Compound & Space group & System & Method & Remark & Result & experiment \\
\hline
Sc$_4$Hf$_3$ZrN$_8$ & #166 & P replacing N (next to 2 Hf, 3 Sc and 1 Zr), 1 of 16 replaced & r²SCAN & - & near-Fermi-level density of states (DOS, window half-width ≈ 0.4 eV) 0.230 states/eV per atom & - \\
Hf$_4$Zr$_2$TiN$_7$ & #160 & O replacing N (site 4 of 7), 14.3% O doping & PBEsol+DMFT & - & largest paramagnetic-state d-shell local moment at long times 0.128 μB; largest instantaneous d-electron local moment 1.440 μB & - \\
Ru$_2$NiCuAl$_2$ & #99 & neutral Ni vacancy, supercell of 24 atoms & BEEF-vdW & - & near-Fermi-level density of states (DOS, window half-width ≈ 0.4 eV) 0.908 states/eV per atom & - \\
Fe$_{16}$InGa & #12 & - & r²SCAN & - & net magnetization 2.4 μB/atom & - \\
SrMgCuF8 & Cm & - & AM05+U & doubtful: it includes the strain energy of another functional's geometry & Mg$_2$CuF$_8$–Sr$_2$CuF$_8$ mixing energy (C2/m endmembers as reference) 20.52 meV atom⁻¹ & - \\
Hf$_3$Zr$_3$TiN$_8$ & #166 & neutral C interstitial, relative to the pure elements, supercell of 60 atoms & r²SCAN & doubtful & ΔE$_f$ 3.6 eV & - \\
CoAg & #164 & Ni replacing Co (3-fold site), 25% Ni doping & AM05 & - & near-Fermi-level density of states (DOS, window half-width ≈ 0.4 eV) 1.068 states/eV per atom; spin polarisation of the electronic states near the Fermi level -70.33 %; net spin magnetic moment per cell 5.835 μB; maximum local spin moment 1.783 μB & - \\
Cd$_3$O$_2$Cl$_2$ & #14 & (001) slab, film thickness 8.9 Å & GGA-PBEsol & - & calculated band gap 1.7 eV & - \\
Ca$_2$Cu$_2$AsSb & #187 & neutral H interstitial, supercell of 24 atoms & GGA-PBEsol & doubtful: the average over energy may be far from the value at the Fermi level itself, and can even change the other way & near-Fermi-level density of states (DOS, window half-width ≈ 0.4 eV) 0.143 states/eV per atom & - \\
Pt$_3$Li & #166 & - & vdW-DF3-opt1 & - & near-Fermi-level density of states (DOS, window half-width ≈ 0.4 eV) 0.592 states/eV per atom & - \\
RuCo$_4$Al$_5$ & - & thin (101)-oriented layer, slab thickness ca. 11 Å, Miller indices {510} in the underlying cubic lattice, Ge substitution at the outermost Al positions & GGA-PBEsol & - & near-Fermi-level density of states (DOS, window half-width ≈ 0.2 eV) 0.655 states/eV per atom; spin polarisation of the electronic states near the Fermi level -22.31 %; maximum local spin moment 1.419 μB & - \\
Au$_2$Zn$_3$Sn$_2$ & #194 & - & optB88-vdW & - & near-Fermi-level density of states (DOS, window half-width ≈ 0.4 eV) 0.326 states/eV per atom & - \\
CsRbH$_2$Cl$_4$ & #97 & (100) slab, film thickness 10.7 Å & LDA & - & CBM depth below vacuum 2.1 eV & - \\
HfZr$_3$S$_6$Se$_2$ & #10 & - & HSE06+D3(BJ) & - & calculated widest DOS gap near the Fermi level E$_F$ 1.243 eV; calculated energy gap between occupied and unoccupied states 1.243 eV & - \\
TiRu & - & thin (110)-oriented layer, thickness of about 9 Å, with substitution of the outermost Ti by Ta & r²SCAN+rVV10 & - & near-Fermi-level density of states (DOS, window half-width ≈ 0.2 eV) 0.522 states/eV per atom & - \\
U2AsN2 & P-3m1 & Si substituting for As, 25% Si & GGA-PBEsol & - & a-axis lattice constant 3.771 angstrom; cell length c 6.632 angstrom; average of the 6 shortest interatomic distances from the doping site 2.891 angstrom; lattice volume change on a per-atom basis -0.461 % & - \\
Na$_2$Te$_3$Mo$_3$O$_{16}$ & #5 & neutral O vacancy (site 1 of 8), supercell of 24 atoms & DD-RSH-CAM & doubtful & calculated widest DOS gap near the Fermi level E$_F$ 3.043 eV & undoped Na2Te3Mo3O16 (C2): band gap 2.95 eV \\
LiLa2CuO2S2 & P-4m2 & neutral La vacancy, 32-atom cell & r²SCAN & doubtful: the moment doesn't fit the electron count, so bands are partly filled on this k-mesh & net spin magnetic moment per cell 0.866 μB; maximum local spin moment 0.080 μB & - \\
TiMoAl$_4$ & #74 & - & HSE & doubtful: it includes the strain energy of another functional's geometry & heat of formation -0.3 eV atom⁻¹ & - \\
Co$_5$GaBC & #44 & - & HSEsol & doubtful: it relaxed to a cell whose proportions differ from the given one's by over 8% & net magnetization 0.8 μB/atom & - \\
CoP$_2$O$_7$ & #5 & neutral O vacancy (site 1 of 4), relative to the pure elements, supercell of 30 atoms & GGA-PBEsol & doubtful & ΔE$_f$ 1.7 eV & - \\
CsAgPSe$_3$ & #14 & neutral Se vacancy (site 2 of 3), supercell of 24 atoms & rev-vdW-DF2 & - & calculated widest DOS gap near the Fermi level E$_F$ 1.550 eV; calculated energy gap between occupied and unoccupied states 1.550 eV & undoped CsAgPSe3 (P21/c): band gap 2.55 eV (powder, 295 K, diffuse reflectance) \\
Pb$_3$SnSeTe$_3$ & #160 & - & HSE & doubtful: the cell may not be fully relaxed & calculated widest DOS gap near the Fermi level E$_F$ 0.836 eV; calculated energy gap between occupied and unoccupied states 0.836 eV & - \\
Ru$_4$Pt$_3$ & #139 & (110) slab, film thickness 5.7 Å & r²SCAN & - & calculated band gap 0.0 eV & - \\
SrRh$_2$B$_2$ & #70 & Ba replacing Sr, 1 of 8 replaced & r²SCAN & - & a-axis lattice constant 6.056 angstrom; b-axis lattice constant 9.413 angstrom; cell length c 10.66 angstrom; average of the 24 shortest interatomic distances from the doping site 3.411 angstrom; lattice volume change on a per-atom basis 0.746 % & - \\
Nb8ReN9 & R3m & far pair & r²SCAN & doubtful: the cell, or its vacuum, may be too small for this result & pair association energy (negative favors association) 0.765 eV & - \\
PtPd2Au & C2/m & - & PET-OMat-S (machine-learned potential) & - & heat of formation 0.0 eV atom⁻¹ & - \\
Pd$_8$AgGa$_2$ & #12 & (110) slab, film thickness 11.4 Å & r²SCAN+SOC & - & near-Fermi-level density of states (DOS, window half-width ≈ 0.2 eV) 0.452 states/eV per atom & - \\
Y$_2$PdSe & #166 & Cl replacing Se, 1 of 7 replaced & HSE & doubtful: it includes the strain energy of another functional's geometry & substitution energy 0.6 eV & - \\
Ni$_2$SnAs & #59 & (001) slab, film thickness 13.0 Å & MACE-MPA-0 (machine-learned potential) & - & surface energy per unit area 0.9 J m⁻² & - \\
Y2Sc2AlN5 & C2/m & - & r²SCAN & - & minimum distance between any two atoms 2.151 angstrom & - \\
Ni$_6$Cu$_3$Sn$_2$Sb & #164 & (10$\bar{1}$0) slab, film thickness 10.8 Å & optPBE-vdW & - & E$_{vac}$ − E$_F$ 4.8 eV & - \\